InAl4N5 in Cmc21 by HSE => calculated bandgap 4.2 eV [experimental value: Al0.8In0.2N (alloy, P63mc): band gap = 4.44 eV (film, in the basal plane, 300 K, spectroscopic ellipsometry)]
Cd15Be4InS20 in P1 by r2SCANh => calculated bandgap 0.7 eV
AuZn16Ge8Si8As31 in P1 by r2SCANh => calculated bandgap 1.1 eV
Ac3BiSe3 in R3c by HSE => calculated bandgap 1.2 eV
K2BaSiTe4 in I-42m by HSE => calculated bandgap 1.8 eV
ZnAlGe2Te5 in P3m1 by r2SCAN+rVV10 => calculated bandgap 0.0 eV
LiAlSiTe2Se2 in C2, start: r²SCAN by GW (G0W0 from r2SCAN) => calculated bandgap 3.4 eV
KBa2Pu2O6F in Cmc21 by HSE => calculated bandgap 2.6 eV
CsAl3Sb2Te2 in C2/c by HSE => calculated bandgap 1.9 eV
Mg2HfZrN4 in R-3m by DD-r2SCANH with spin-orbit coupling => calculated bandgap 2.3 eV
Sr2(SO4)2·H2O in P3121 by HSE => calculated bandgap 7.5 eV
V3W in Fm-3m by r²SCAN => calculated bandgap 0.0 eV
Li2Mg2W2O9 in P3c1 by HSE => calculated bandgap 5.1 eV
CuSc3SiS7 in R-3 by HSE => calculated bandgap 2.2 eV
Dy15AsO24 in P1 by HSE (remark: 4f levels left out) => calculated bandgap 4.7 eV
zinc-blende indium nitride by HSE => calculated bandgap 0.5 eV [experimental value: band gap = 0.61 eV (zincblende, direct)]
hexagonal InGaO3 in P63/mmc by HSE => calculated bandgap 3.3 eV [experimental value: InGaO3 (β-Ga2O3 type, C2/m): band gap = 3.3 eV (approximate)]
HfZrI8 in P2/c by HSE => calculated bandgap 2.7 eV
tantala in P4/nmm by HSE => calculated bandgap 4.5 eV [experimental value: Ta2O5 (phase not stated): band gap = 3.9 eV]
BaNb8O14 in Pbam by HSE => calculated bandgap 0.9 eV
B-type yttria by HSE => calculated bandgap 5.6 eV [experimental value: Y2O3 (Ia-3): band gap = 5.6 eV (approximate value)]
SrZn4S5 in P213 by HSE => calculated bandgap 3.4 eV
Ac in Fm-3m, no spin by r²SCAN => calculated bandgap 0.0 eV
WMoAs4Te4 in Pmma by DD-r2SCANH with spin-orbit coupling => calculated bandgap 1.0 eV
GaAlSe3 in Cmc21 by HSE => calculated bandgap 2.6 eV
K4Hf3Ti9N16 in Pm by r²SCAN => calculated bandgap 0.0 eV
KNa2Cu2AgP2 in C2/m by DD-r2SCANH with spin-orbit coupling => calculated bandgap 1.2 eV
MgCd3Te4 in I-42m by HSEsol => calculated bandgap 1.9 eV
Y2CClF in P3m1 by r2SCAN+rVV10 => calculated bandgap 1.5 eV
Cs2MgAuAs in P4/nmm by HSE => calculated bandgap 1.1 eV
TlBiS2 in C2/m by HSE06 with spin-orbit coupling => calculated bandgap 1.3 eV [experimental value: TlBiS2 (R-3m): band gap = 0.4 eV]
Ca9In2O12 in P1 by HSE => calculated bandgap 4.5 eV